Computed values

formula	symmetry	case	functional	remark	result	lab value
Pt3SeS5	Cm	2D sheet, layer count 1	r2SCAN+D3(BJ)	-	cleavage energy 0.4 J/m2	-
Zr4Te3Se	Pm	-	r²SCAN	-	formation energy -1.1 eV/atom	-
(11-20) Ni2IrLa surface	R3m	6.3-Å-thick slab	HISS+SOC	doubtful: it includes the strain energy of another functional's geometry	surface energy 1.7 J/m2	-
La5NS4	I4/mmm	-	MS1	-	density of states within about 0.2 eV of the Fermi level 0.431 states/eV per atom	-
PtLaAs	P63/mmc	Ag-on-Pt substitution (Ag_Pt), substituted fraction x = 1/8	GGA-PBEsol	-	density of states within about 0.4 eV of the Fermi level 0.493 states/eV per atom	-
(11-20) GaInF6 surface	R-3	10.3-Å-thick slab	PET-MAD-S 1.6 (machine-learned potential)	-	surface energy 0.8 J/m2	-
KLiSO4	P63	-	r²SCAN	-	lattice constant a 5.109 Å; lattice constant c 8.711 Å	a = 5.13, c = 8.6 Å (II, 298 K)
m-ZrO2	-	-	GW (G0W0@r2SCAN)	-	computed widest gap near the Fermi level 5.238 eV; computed gap between filled and empty levels 5.238 eV	band gap 5.5 eV
(11-20) Pb3MgS4 surface	R-3m	8.1-Å-thick slab	HISS	-	computed smallest direct gap 2.671 eV	-
AlRh3	P4/mbm	Cd-on-Al substitution (Cd_Al), substituted fraction x = 1/8	GGA-PBEsol	-	substitution energy 2.9 eV	-
CrWN2	Cm	Cu substituting for Cr, 1 in 8	HSE06	-	density of states within about 0.4 eV of the Fermi level 0.154 states/eV per atom; spin polarisation near the Fermi level 16.36 %; net spin moment of the cell 1.949 μB; largest spin moment on one atom 3.029 μB	-
ZrScN	P3m1	O-on-N substitution (O_N), substituted fraction x = 1/9	r2SCAN+D3(BJ)-ATM	-	density of states within about 0.4 eV of the Fermi level 0.706 states/eV per atom	-
PtFe3	R-3m	-	GGA-PBEsol	-	lattice constant a 8.236 Å; lattice constant c 2.578 Å; density 11.93 g/cm³; mean distance to the nearest neighbour 2.528 Å; shortest distance between two atoms 2.528 Å	-
BeCdO2	I-42d	N substituting for O, 3.12% N	r²SCAN	-	net spin moment of the cell 1 μB; largest spin moment on one atom 0.536 μB	-
BaIrRhCu	R3m	(11-20) surface, 4.3 Å film	PBEsol+DMFT	-	largest lasting moment of a d shell in the paramagnet 0.294 μB; largest instantaneous moment of a d shell 1.186 μB; mass enhancement of the quasiparticles 1.175	-
V3CrSe8	R-3m	sheet, 1 layer	rVV10	-	work function 5.3 eV	-